{"compound": "Si₃GeO₈", "space_group": "No. 5", "system": "+2.25% shear strain between [010] and [001]", "method": "PBE0@PBE", "computed smallest direct gap [eV]": 7.502}
{"compound": "LiZn3B", "space_group": "P6/mmm", "system": "at 9 GPa", "method": "DFT-PBEsol", "remark": "doubtful", "density of states within about 0.2 eV of the Fermi level [states/eV per atom]": 0.228}
{"compound": "SnSi4Ge5", "space_group": "Cm", "method": "SevenNet-0 (machine-learned potential)", "bulk modulus [GPa]": 65}
{"compound": "potassium tetrafluoroaluminate", "space_group": "No. 119", "method": "r2SCAN+D4", "computed band gap [eV]": 7.2}
{"compound": "Mn₂SrP₂", "space_group": "No. 164", "method": "DFT-PBEsol", "lattice constant a [Å]": 3.772, "lattice constant c [Å]": 7.054, "density [g/cm³]": 4.956, "mean distance to the nearest neighbour [Å]": 2.384}
{"compound": "H₂CuSiO₄", "space_group": "No. 6", "method": "MACE-MPA-0 (machine-learned potential)", "shear modulus (Hill average) [GPa]": 56.03, "Young's modulus (Hill average) [GPa]": 135.2, "Poisson's ratio (Hill average)": 0.207, "longitudinal speed of sound in a polycrystal [km/s]": 6.069, "transverse speed of sound in a polycrystal [km/s]": 3.691, "elastic Debye temperature [K]": 608.1}
{"compound": "Pb2SSe", "space_group": "P4/nmm", "method": "optB86b-vdW", "remark": "doubtful: it includes the strain energy of another functional's geometry", "energy of formation [eV per atom]": -0.6}
{"compound": "Sb₆S₂Se₃Te₄", "space_group": "No. 8", "method": "PBE+D3(BJ)", "energy of formation [eV per atom]": -0.2}
{"compound": "AlGaIn₂O₆", "space_group": "No. 187", "system": "at 2 GPa", "method": "DFT-PBEsol", "hole mass (harmonic mean over directions) [m_e]": 1.779}
{"compound": "LiCrNbO4", "space_group": "Imma", "method": "MACE-MPA-0 (machine-learned potential)", "remark": "doubtful: it relaxed to a cell whose proportions differ from the given one's by over 8%; without LO-TO splitting", "top optical phonon [cm⁻¹]": 545}
{"compound": "rock-salt lithium chloride", "space_group": "No. 225", "system": "-1.6% uniaxial strain along [001]", "method": "PET-OMat-S (machine-learned potential)", "energy relative to the unstrained cell [meV/atom]": 0.533, "uniaxial stress, positive in tension [GPa]": -0.655}
{"compound": "SiO2", "space_group": "Pna21", "system": "+0.8% uniaxial strain along [001]", "observed": "unstrained SiO2 (amorphous, fused quartz glass): density = 2.2 g/cm³ (293 K)", "method": "DFT-PBEsol", "lattice constant a [Å]": 5.088, "lattice constant b [Å]": 7.048, "lattice constant c [Å]": 5.079, "density [g/cm³]": 2.191, "mean distance to the nearest neighbour [Å]": 1.618, "shortest distance from O to its first shell of neighbours [Å]": 1.618}
{"compound": "VMoSeTe₃", "space_group": "No. 156", "method": "DFT (LDA)", "remark": "doubtful", "density of states within about 0.2 eV of the Fermi level [states/eV per atom]": 0.442, "spin polarisation near the Fermi level [%]": -5.33}
{"compound": "6H-silicon carbide", "system": "+1% biaxial strain in the (0001) plane", "observed": "unstrained SiC (wurtzite, 6-layer polytype, P63mc): a = 3.08 Å (listed c/a implies six-layer (6H) cell); unstrained SiC (α (6H), P63mc): density = 3.2 g/cm³", "method": "DFT-PBEsol", "lattice constant a [Å]": 3.111, "lattice constant c [Å]": 15.08, "density [g/cm³]": 3.159, "mean distance to the nearest neighbour [Å]": 1.893, "shortest distance from Si to its first shell of neighbours [Å]": 1.891, "longest distance from Si to its first shell of neighbours [Å]": 1.902}
{"compound": "face-centered cubic cobalt", "system": "-1.2% biaxial strain in the (001) plane", "observed": "unstrained Co (A1, Fm-3m): band gap = 0 eV (metallic, no gap)", "method": "DFT-r2SCAN", "computed band gap [eV]": 0.0}
{"compound": "BiFeO3", "space_group": "R3c", "system": "+1% biaxial strain in the (0001) plane", "method": "PET-OMat-S (machine-learned potential)", "remark": "not the ground state", "energy relative to the unstrained cell [meV/atom]": 2.282, "mean in-plane stress, positive in tension [GPa]": 2.820}
{"compound": "Ga₃InSe₄", "space_group": "No. 156", "method": "PBE+D3(BJ)", "remark": "without LO-TO splitting", "top optical phonon [cm⁻¹]": 297}
{"compound": "W", "space_group": "Im-3m", "observed": "C44 = 161 GPa (cubic, single crystal, 298 K, adiabatic), Poisson's ratio = 0.28 (polycrystal, 295 K), longitudinal speed of sound = 5.22 km/s (polycrystal, 295 K), transverse speed of sound = 2870 m/s (bcc), Debye temperature = 384 K (from elastic constants, T to 0 K)", "method": "DFT-r2SCAN", "elastic constant C44 [GPa]": 146.8, "Poisson's ratio (Hill average)": 0.292, "longitudinal speed of sound in a polycrystal [km/s]": 5.292, "transverse speed of sound in a polycrystal [km/s]": 2.868, "elastic Debye temperature [K]": 380.3}
{"compound": "Lu₂Ge₂O₅", "space_group": "No. 164", "system": "at 4.5 GPa", "method": "DFT-r2SCAN", "hole mass (harmonic mean over directions) [m_e]": 1.469}
{"compound": "Al₅InAs₆", "space_group": "No. 156", "method": "DFT-PBEsol", "lowest optical phonon at the zone centre (negative if imaginary) [cm⁻¹]": 33.86}
{"compound": "MoVTaO₈", "space_group": "No. 1", "method": "DFT-PBEsol", "volume [Å³ per atom]": 13}
{"compound": "indium oxide", "space_group": "No. 62", "observed": "In2O3 (C-M2O3 type, Ia-3): formation enthalpy = -926 kJ/mol (298 K)", "method": "DFT-r2SCAN", "remark": "doubtful: it includes the strain energy of another functional's geometry", "energy of formation [eV per atom]": -1.6}
{"compound": "CuAg7O4", "space_group": "R-3m", "system": "+2% biaxial strain in the (10-10) plane, other dimensions held", "method": "DFT-PBE", "energy relative to the unstrained cell [meV/atom]": 5.456, "mean in-plane stress, positive in tension [GPa]": 2.552}
{"compound": "SnGeSb4Te8", "space_group": "C2/m", "system": "-1% biaxial strain in the (100) plane", "method": "rev-vdW-DF2", "volume [Å³ per atom]": 32}
{"compound": "Ni₂CoSi₆", "space_group": "No. 164", "method": "GFN1-xTB (tight binding)", "volume [Å³ per atom]": 14}
{"compound": "VTaC₂", "space_group": "No. 123", "method": "DFT-PBEsol", "energy of formation [eV per atom]": -0.5}
{"compound": "ReMoS₂Te₂", "space_group": "No. 44", "system": "+1% biaxial strain in the (001) plane", "method": "DFT-PBEsol", "remark": "doubtful", "density of states within about 0.4 eV of the Fermi level [states/eV per atom]": 0.399}
{"compound": "palladium diarsenide", "space_group": "No. 15", "method": "rVV10", "mean electron mass [electron masses]": 0.19}
{"compound": "Ag9InSnBi", "space_group": "Amm2", "method": "DFT-PBE", "computed band gap [eV]": 0.0}
{"compound": "molybdenum ditelluride", "system": "sheet, -1% uniaxial strain in its plane, at right angles to a shortest lattice vector", "method": "PET-MAD-S 1.6 (machine-learned potential)", "energy relative to the unstrained cell [meV/atom]": 0.956, "uniaxial stress, positive in tension [N/m]": -0.769}
{"compound": "La2TiFeO6", "space_group": "P4/mmm", "method": "PW91", "density of states within about 0.2 eV of the Fermi level [states/eV per atom]": 0.304, "spin polarisation near the Fermi level [%]": -44.71, "largest spin moment on one atom [μB]": 3.154}
{"compound": "half-Heusler BiNiLu", "method": "DFT-PBE", "energy of formation [eV per atom]": -0.6}